Calculated properties

According to WC, cubic Nb2VMo(110) surface (F-43m) (6.7 Å film) (remark: doubtful: it includes the strain energy of another functional's geometry) has a γ_surf of 2.72 J/m2.

According to HSE06, a neutral Nb vacancy (next to 6 Se) in NbWS2Se2 (P3m1) (48-atom cell, from the pure elements) (remark: doubtful: it includes the strain energy of another functional's geometry) has a formation energy E_f of 4.39 eV.

At the HSE06 level, monoclinic Pd4CuSn(010) surface (C2/m) (4.3 Å film) (remark: doubtful) shows an average DOS within approximately ±0.2 eV of the Fermi level of 0.384 states/eV per atom.

According to PBEsol+SOC, hexagonal UCoSn (P-62m) has a net spin moment of 0.54 μ_B/atom. Experiment gives UCoSn (P-62m) a saturation moment per atom of 0.4033 μB.

At the HSE06 level, orthorhombic K2BrClF2 (Fmm2) shows a lattice parameter along the a axis of 3.841 angstrom, a unit cell dimension c of 19.49 angstrom, a theoretical density of 2.675 g/cc, a mean distance to the closest neighbouring atom of 2.420 angstrom and an average bond length from Br to its 2 closest atoms of 2.263 angstrom.

At the PBEsol level, ScInZnSe3 (Cmcm) shows a theoretical minimum vertical band gap of 1.104 eV.

According to PBEsol, MoCrP4 (Cm) has a formation enthalpy of -0.58 eV/atom.

At the PBEsol level, a (100) film of BaCuGe3 (about 9 Å thick (on the ordered crystal's own axes), with Ag for the outermost Cu) shows a workfunction of 3.60 eV.

At the r2SCAN level, a Ni-for-Pd substitution in tetragonal CaPdPtGe2 (I-4m2) (1 in 5) shows an average DOS within approximately ±0.4 eV of the Fermi level of 0.480 states/eV per atom.

According to r2SCAN+SOC, a Br-for-Se substitution (site 2 of 2) in 4Hb-TaSe2 (1 in 32) (remark: doubtful: the cells may differ in a second way, such as a distortion that only some of them made, so their differences needn't come from the stated change) has an average DOS within approximately ±0.4 eV of the Fermi level of 0.461 states/eV per atom.

According to LDA, orthorhombic HfZr3NbN5(010) surface (Imm2) (4.5 Å film) has a workfunction of 3.08 eV.

According to PBEsol, MnFeNi5Ga (Amm2) (remark: doubtful) has a theoretical density of 8.951 g/cc.

At the HSE06 level, the (110) surface of YPd2Sn (Fm-3m) (9.5 Å film) shows a workfunction of 3.37 eV.

According to rMS-RPBEl, triclinic ordered BaSb0.75As0.25 (P1) (remark: doubtful: it includes the strain energy of another functional's geometry) has a BaSb–BaAs mixing energy (C2/m endmembers as reference) of 13.68 meV per atom.

According to r2SCAN, Pt substituting for Si in Nb5Si3 (P63/mcm) (16.7% Pt) has an average DOS within approximately ±0.4 eV of the Fermi level of 0.617 states/eV per atom.

At the HISS level, tetragonal CaMgSb (I4/mmm) shows an average DOS within approximately ±0.2 eV of the Fermi level of 0.155 states/eV per atom.

At the PET-OMat-S (machine-learned potential) level, the (11-20) surface of SnZrBr6 (R-3) (6.8 Å film) shows a γ_surf of 0.08 J/m2.

According to HSE06, a neutral vacancy on the As sublattice (site 2 of 4) in rhombohedral ordered Ga0.8Al0.2As0.8Sb0.2 (R3m) (30-atom cell, from the pure elements) (remark: doubtful: it includes the strain energy of another functional's geometry) has a formation energy E_f of 4.57 eV.

At the HSE06 level, orthorhombic Nb2W2Mo(010) surface (Fmm2) (6.8 Å film) shows a theoretical electronic band gap of 0.00 eV.

At the PBEsol level, Pt2NiCuAl6 (Cm) shows an average DOS within approximately ±0.2 eV of the Fermi level of 0.214 states/eV per atom, a modulus of rigidity (Hill average) of 81.77 GPa, a polycrystalline Young's modulus (Hill) of 206.6 GPa, a νH of 0.264, a polycrystalline longitudinal elastic wave velocity vl of 5.849 km s⁻¹ and a transverse wave speed cT in a polycrystalline solid of 3.314 km s⁻¹.

According to r2SCAN, Mo6Cr7 (R-3m) has an average DOS within approximately ±0.4 eV of the Fermi level of 1.052 states/eV per atom, a modulus of rigidity (Hill average) of 76.53 GPa, a polycrystalline Young's modulus (Hill) of 209.9 GPa, a single-crystal elastic constant C11 of 387.5 GPa, a single-crystal elastic constant C12 of 244.8 GPa and a single-crystal elastic constant C13 of 189.1 GPa.

At the BLYP level, SrAgZnSi2 (I-4m2) (remark: doubtful: it includes the strain energy of another functional's geometry) shows a formation enthalpy of -0.23 eV/atom.

At the PBEsol level, a (010)-oriented film of Ba3In2Bi4 (about 7 Å thick (on the ordered crystal's own axes), with Al for the outermost In) shows an IP of 3.23 eV.

According to r2SCAN+SOC, Cs2TcF6 (P-3m1) (remark: doubtful: the average over energy may be far from the value at the Fermi level itself, and can even change the other way) has an average DOS within approximately ±0.2 eV of the Fermi level of 1.555 states/eV per atom.

According to PET-OMAD-S+D3(BJ) (machine-learned potential), a neutral vacancy on the Se sublattice (site 2 of 5) in monoclinic Nb2Se9 (C2/c) (44-atom cell, Se-rich) has a formation energy E_f of 0.59 eV.

At the r2SCAN level, a neutral vacancy on the Si sublattice (14-fold site) in orthorhombic TiTaNi2Si2 (Amm2) (24-atom cell, from the pure elements) shows a formation energy E_f of 1.85 eV.

According to LDA, tetragonal In2TeS4 (I4/m) has a theoretical maximum bandgap in the neighbourhood of the Fermi energy of 1.321 eV and a theoretical occupied-unoccupied gap of 1.321 eV.

According to r2SCAN, a neutral Sc-on-Cu antisite defect in cubic ScCuZnAl (F-43m) (32-atom cell, from the pure elements) has a formation energy E_f of 1.85 eV.

At the HSE06 level, a Mn-for-Cu substitution in cubic Rh2CuAl (Fm-3m) (1 in 8) shows a substitutional energy of -1.41 eV.

According to LDA, a Lu-for-Y substitution in cubic CaYIr4 (F-43m) (1 in 4) has an average DOS within approximately ±0.4 eV of the Fermi level of 0.760 states/eV per atom.

At the r2SCAN level, wurtzite AlAs (P63mc) shows a hole conductivity effective mass (directional harmonic mean) of 0.337 m0 and a median photon energy of the optical transitions of 4.891 eV.

According to MS-B86bl, the (100) surface of CoPtCu2 (I4/mmm) (5.5 Å film) has a net spin moment of 0.59 μ_B/atom.